| Crystal | Space group | System | observed | Theory | Result |
|---|---|---|---|---|---|
| Sr₂CaP₂ | Cmc2₁ | - | - | r2SCAN+SOC | intrinsic thermopower at 900 K with a scattering rate proportional to the density of states -830 uV/K |
| Bi₂TeO₆ | P2₁/c | for T = 300 K | - | DFT-r2SCAN | median speed of the phonons responsible for heat conduction along the easiest heat-flow direction 1.7 km/s; median lifetime of phonons carrying heat along the best-conducting direction 14 ps |
| La3ZnAlS7 | P63 | - | - | DFT-r2SCAN | electron Fröhlich parameter αe 2.37; electron-polaron binding energy Eb 80 meV; polaron effective mass m*p (electron) 2.0 m₀; Frohlich coupling strength for holes 2.25; polaron binding energy Ep (holes) 76 meV; hole-polaron mass m_pol 1.8 m₀ |
| CaTiN₂ | Pmmn | - | volume = 13.41 Å³/atom (293 K, diffraction) | DFT-r2SCAN | average volume per atom 13 Å3/atom |